Simulation summary

When LiSr2ReN4 [P21/m] is calculated with r²SCAN, the magnetic moment per atom is 0.00 μB/atom.

We ran r²SCAN on RhTaO4 [I41md] and found that its volume is 11.2 Å³/atom.

When YPt$_2$GaGe [Cmme] (non-spin-polarized) is calculated with r²SCAN, the density is 11.27 g/cm³, the atomization energy per atom is 5.45 eV per atom and the DOS at E$_F$ is 0.458 per eV per atom.

We ran r2SCAN+rVV10 on K$_2$NaGaP$_2$ [Ibam] and found that its volume is 24.9 Å³/atom. In experiments on it, the volume is 25.56 Å³/atom (diffraction).

When HfGe$_2$O$_6$ [P$\bar{3}$1m] is calculated with HSE06, the theoretical E$_{gap}$ is 5.84 eV.

We ran r2SCAN+rVV10 on NaZnSb [P4/nmm] and found that its density is 4.89 g/cm³, its E$_{hull}$ (compound itself excluded from the hull) is 11 meV atom⁻¹ and its atomization energy per atom is 2.26 eV per atom.

We ran r²SCAN on Ruddlesden-Popper Ba$_4$Pb$_3$O$_{10}$ and found that its density is 7.84 g/cm³, its E$_{hull}$ (compound itself excluded from the hull) is 10 meV atom⁻¹, its atomization energy per atom is 4.68 eV per atom and its DOS at E$_F$ is 0.02 per eV per atom.

We ran r2SCAN+rVV10 with independent particles and HSE06's gap on Pd$_3$BrCl$_5$ [P$\bar{1}$] (gap: HSE06, wavelength: 2000, thickness: 500) and found that its ε$_∞$ (IPA) is 4.77.